Computed values

chalcopyrite ZnGeP2 (I-42d); LDA; bulk modulus B: 89 GPa; vs expt.: bulk modulus 79 GPa (energy-dispersive x-ray diffraction in a diamond anvil cell)
Ba2Pt4InSn (No. 164); SevenNet-0 (machine-learned potential); bulk modulus B: 70 GPa
Be2AsN3 (Cmc21); r2SCAN; bulk modulus B: 202 GPa
Sr3Bi2 (R-3c); PBEsol; bulk modulus B: 24 GPa
V6Pd3NiAg2 (No. 12); MACE-MPA-0 (machine-learned potential); bulk modulus B: 169 GPa
FrCsMn2Br6 (No. 187); PBEsol (remark: not the ground state); bulk modulus B: 15 GPa
Ge4SSe3 (P21/m); rVV10; bulk modulus B: 29 GPa
Na2MgCoF6 (R3); PBEsol; bulk modulus B: 76 GPa
MnIr2Ni6 (No. 2); PET-OMat-S (machine-learned potential) (remark: not the ground state); bulk modulus B: 144 GPa
Sn2Si2CGe3 (Cmm2); GFN1-xTB (tight binding); bulk modulus B: 83 GPa
YLuCl2Br4 (No. 5); r²SCAN+D3(BJ); bulk modulus B: 12 GPa
Ga4PBi2Sb (P-42m); PET-OMat-S (machine-learned potential); bulk modulus B: 44 GPa
Sc2InAlC (P4/mmm); HSE06; bulk modulus B: 111 GPa
Sc4Rh2NiGa (No. 166); PET-OMat-S (machine-learned potential); bulk modulus B: 111 GPa
In3BAs2Sb2 (No. 8); PBEsol; bulk modulus B: 58 GPa
La4SeS3O4 (No. 8); SevenNet-l3i5 (machine-learned potential); bulk modulus B: 83 GPa
Pd8Sn3Pb (No. 6); PET-MAD-S 1.6 (machine-learned potential); bulk modulus B: 114 GPa
SnGeIn4Te8 (C2/m); rVV10; bulk modulus B: 34 GPa
Zn7S2Te5 (No. 160); Stillinger-Weber (force field); bulk modulus B: 78 GPa
ZnGePAs (No. 9); PBEsol; bulk modulus B: 76 GPa
BaEu3H4Cl4 (No. 107); PET-OMat-S (machine-learned potential); bulk modulus B: 38 GPa
RbAuO (No. 139); r2SCAN; bulk modulus B: 31 GPa
Ti4ZnGeC2 (No. 187); PET-MAD-S 1.6 (machine-learned potential); bulk modulus B: 139 GPa
Hf4C2SbAs (No. 187); PET-MAD-S 1.6 (machine-learned potential); bulk modulus B: 151 GPa